With GGA-PBEsol, we obtain for Ba3In2O6 (No. 139) a ΔHf of -2.23 eV/atom. Calculations on NaSc2AuO4 (No. 12) with SevenNet-0 (machine-learned potential) yield a ΔHf of -2.55 eV/atom. Calculations on ThCr2Si2-type BaPd2As2 (No. 139) (starting from the I4/mmm structure) with GGA-PBEsol yield a ΔHf of -0.79 eV/atom. With PBE+D4, we obtain for Cu6S2HCl (No. 5) (remark: doubtful: it includes the strain energy of another functional's geometry) a ΔHf of -0.13 eV/atom. Calculations on Al3PAs2 (P3m1) with DFT-LDA (remark: doubtful: it includes the strain energy of another functional's geometry) yield a ΔHf of -0.51 eV/atom. With r²SCAN, we obtain for Tl2OsCl3Br3 (No. 42) (remark: doubtful: it includes the strain energy of another functional's geometry) a ΔHf of -0.83 eV/atom. With SevenNet-0 (machine-learned potential), we obtain for InGa2AlS6 (No. 146) a ΔHf of -0.60 eV/atom. With GGA-PBE, we obtain for PdNi3Si8 (No. 65) (remark: doubtful: it includes the strain energy of another functional's geometry) a ΔHf of -0.26 eV/atom. With GGA-PBE, we obtain for BAs (Fm-3m) a ΔHf of 0.88 eV/atom. With r²SCAN, we obtain for ScGa3O6 (No. 146) a ΔHf of -2.49 eV/atom. With r2SCAN+D3(BJ), we obtain for Cd2SnSiO6 (No. 146) a ΔHf of -1.94 eV/atom. With SevenNet-0 (machine-learned potential), we obtain for Ga3AlAs4 (Cm) a ΔHf of -0.39 eV/atom. With GGA-PBE, we obtain for W2MoO9 (Cmmm) (remark: doubtful: it includes the strain energy of another functional's geometry) a ΔHf of -2.02 eV/atom. Calculations on CaZn2AsBi (No. 156) with PET-OMAD-S (machine-learned potential) yield a ΔHf of -0.42 eV/atom. With GGA-PBE, we obtain for SrCu2Ga (No. 166) a ΔHf of -0.25 eV/atom. Calculations on SrGaSn (No. 194) with GGA-PBEsol yield a ΔHf of -0.59 eV/atom. With GGA-PBE, we obtain for TiSi3O8 (No. 42) (remark: doubtful: it includes the strain energy of another functional's geometry) a ΔHf of -2.76 eV/atom. Calculations on HfSiC2 (No. 186) with GGA-PBEsol (remark: doubtful: it includes the strain energy of another functional's geometry) yield a ΔHf of 0.01 eV/atom. Calculations on Sc3Ni4Ge2Si2 (No. 71) with GGA-PBE yield a ΔHf of -0.82 eV/atom. With GGA-PBEsol, we obtain for ZrCoNiSi2 (No. 119) a ΔHf of -0.87 eV/atom. Calculations on Ba3Zr2TiO9 (No. 164) with SevenNet-l3i5 (machine-learned potential) yield a ΔHf of -3.18 eV/atom. With GGA-PBEsol, we obtain for In4PAsSb2 (No. 156) a ΔHf of -0.09 eV/atom. Calculations on Ba2ScTaO6 (P4/mmm) with r²SCAN (remark: doubtful: it includes the strain energy of another functional's geometry) yield a ΔHf of -3.43 eV/atom. With DFT-LDA, we obtain for Ti2Si4C5 (No. 166) (remark: doubtful: it includes the strain energy of another functional's geometry) a ΔHf of -0.26 eV/atom. Calculations on Ta3Nb4N7 (No. 139) (ordering with I4/mmm symmetry, 19% of pairs unlike) with PET-OMat-S (machine-learned potential) yield a ΔHf of -0.96 eV/atom. With r²SCAN, we obtain for VNb2TaO8 (No. 10) (remark: doubtful: it includes the strain energy of another functional's geometry) a ΔHf of -2.78 eV/atom. With PBE+D3(BJ), we obtain for Zr2SSe3 (No. 164) (ordering with P-3m1 symmetry, 12% of pairs unlike) a ΔHf of -1.42 eV/atom. With DFT-LDA, we obtain for RuPdTiSi6 (No. 156) a ΔHf of -0.34 eV/atom. Calculations on TaMoRu3Co3 (No. 99) with DFT-LDA (remark: doubtful: it includes the strain energy of another functional's geometry) yield a ΔHf of -0.12 eV/atom. With GGA-PBE, we obtain for In3Al2P4Sb (No. 8) (remark: doubtful: it includes the strain energy of another functional's geometry) a ΔHf of -0.31 eV/atom. With r²SCAN, we obtain for 2H-SiC (No. 186) (starting from the wurtzite structure) a ΔHf of -0.36 eV/atom. When SiC (β, F-43m) is measured, the formation enthalpy is -65 kJ/mol (298.15 K). With WC, we obtain for BP (No. 225) a ΔHf of 0.57 eV/atom. When BP (F-43m) is measured, the formation enthalpy is -115 kJ/mol (give or take 0.024, from β-rhombohedral boron and white phosphorus, at 298 K, by fluorine combustion calorimetry).